DFT results

| crystal | symmetry | system | functional | remark | result | experiment |
|---|---|---|---|---|---|---|
| monoclinic Ba₂BiTaO₆ | - | - | r2SCAN meta-GGA | - | low-frequency dielectric constant 106.4 | - |
| Na₂SrPbCl₆ | R3 | strained +1.12% in shear between [112̄0] and [11̄00] | HSE06 hybrid DFT | - | computed minimum vertical band gap 5.378 eV | - |
| CuAl₃ | Pm3̄n | - | LAK | - | DOS near EF (about ±0.2 eV) 0.373 states/eV per atom | - |
| Ca₄La₂AlInO₂ | I4/mmm | - | MACE-MPA-0 (machine-learned potential) | - | frequency of the lowest Γ-point optical mode (negative values denote imaginary frequencies) 49.43 1/cm | - |
| MgGeN2 | I-42d | - | DFT (PBEsol) | - | Debye temperature derived from elastic moduli 616.3 K | - |
| TaCoIr2 | I-4m2 | - | RPA@r2SCAN | - | E_form -0.41 eV/atom | - |
| In₂AlBAs₄ | Amm2 | - | DFT (PBEsol) | - | volume 22.8 A^3/atom | - |
| Gd₂Si₂O₇ | C2/m | +1.5% equibiaxial strain in (100) | r2SCAN meta-GGA | without LO-TO splitting | highest phonon wavenumber at q = 0 (without LO–TO splitting) 1071 1/cm | - |
| GeSi₃ | P3m1 | pressurized to 8 GPa | r2SCAN meta-GGA | without LO-TO splitting | highest phonon wavenumber at q = 0 (without LO–TO splitting) 541 1/cm | Si0.75Ge0.25 (diamond-type random alloy, Fd-3m): highest zone-centre phonon = 502 cm⁻¹ (film, 300 K, Raman scattering) |
| LT-TiPtGe | - | pressurized to 5 GPa | DFT (PBEsol) | - | computed minimum vertical band gap 1.867 eV | - |
| SrGaAs | P3m1 | keeping the SrGaSb lattice | HSE06 hybrid DFT | - | computed minimum vertical band gap 1.095 eV | - |
| CaCo3SnGe | P-6m2 | on the lattice of CaRh3SnGe | HSE06 hybrid DFT | doubtful | frequency of the lowest Γ-point optical mode (negative values denote imaginary frequencies) -318.4 1/cm | - |
| GaAlAs₂ | P3m1 | +1% equibiaxial strain in (0001) | PBEsol on HSE06 bands + SOC | doubtful | 300 K hole mobility in the direction normal to the strained plane 178.2 cm²/Vs | - |
| Ba2CdC3N6 | C2/m | - | DFT (PBEsol) | - | harmonic mean of the directional hole effective masses 1.181 m_e; maximum zone-centre vibrational frequency of the computational cell 2031 1/cm | - |
| BaRh₂GeAs | I4mm | +3% equibiaxial strain in (001) | DFT (PBEsol) | - | DOS near EF (about ±0.2 eV) 0.628 states/eV per atom; E_strain 17.30 meV atom⁻¹; direction-averaged in-plane stress σip (positive for tension) 3.910 GPa | - |
| PdSb2 | Pnnm | +2.4% uniaxial strain along [010] | vdW-DF3-opt2 | - | DOS near EF (about ±0.2 eV) 0.415 states/eV per atom; E_strain 5.372 meV atom⁻¹; σ (uniaxial, tension positive) 2.898 GPa | - |
| Na₂TlInBr₄ | P2/m | +3% [100] uniaxial strain | MACE-MPA-0 (machine-learned potential) | - | frequency of the lowest Γ-point optical mode (negative values denote imaginary frequencies) 29.07 1/cm | - |
| sudovikovite (PtSe₂) | - | strained +2.25% in shear between [112̄0] and [0001] | rVV10 | without LO-TO splitting | highest phonon wavenumber at q = 0 (without LO–TO splitting) 206 1/cm | - |
| Co₂SnGe₂ | P3̄m1 | - | DFT (PBEsol) | - | volume 15.0 A^3/atom | - |
| Ga₂AlN₃ | Cmc2₁ | - | BEEF-vdW | - | E_form -0.76 eV/atom | - |
| MgCoGa | I4mm | keeping the MgRuGa lattice | PBEsol+DMFT | - | maximum dynamically screened moment of a d shell in the paramagnetic state 0.485 Bohr magnetons; maximum instantaneous local moment of a d shell 1.415 Bohr magnetons; quasiparticle mass enhancement 1/Z 1.903 | - |
| BaMgCO₃F₂ | P6₃/m | - | SevenNet-0 (machine-learned potential) | - | elastic stiffness constant C44 25.75 GPa; νH 0.317; longitudinal sound velocity vl (polycrystalline) 4.541 km/s; polycrystalline transverse sound velocity 2.351 km/s; Debye temperature derived from elastic moduli 331.6 K | - |
| BaSrZr₂O₆ | Imm2 | - | DFT (PBEsol) | - | E_form -3.37 eV/atom | - |
| Li2Na2ZrS3Se | P1 | - | PET-OMat-S (machine-learned potential) | - | frequency of the lowest Γ-point optical mode (negative values denote imaginary frequencies) 45.99 1/cm | - |
| CaBiBS₄ | C2/m | - | DFT (PBEsol) | - | E_form -0.88 eV/atom | - |
| Ti₂N₂O | I4/mmm | - | DFT-LDA | doubtful: it includes the strain energy of another functional's geometry | E_form -2.22 eV/atom | - |
| CaAgSeCl | R-3m | +3% biaxial strain in the (0001) plane, other dimensions held | revPBE0 | - | computed minimum vertical band gap 3.331 eV | - |
| BiAlSb₂S₆ | R3m | - | r2SCAN+D3(BJ)-ATM | doubtful | electron band mass 0.29 m_e | - |
| SrSF₆ | C2/m | - | HSE06 hybrid DFT | - | frequency of the lowest Γ-point optical mode (negative values denote imaginary frequencies) -245.7 1/cm | - |
| Al4PAs2Sb | R3m | - | SCAN | - | harmonic mean of the directional hole effective masses 0.275 m_e | - |
| Au₆Cu | P4/mmm | - | HSE06 hybrid DFT | without LO-TO splitting | highest phonon wavenumber at q = 0 (without LO–TO splitting) 152 1/cm | - |
| Mg2GeSiP4 | I-4 | - | PBEsol+U | - | harmonic mean of the directional hole effective masses 0.335 m_e | - |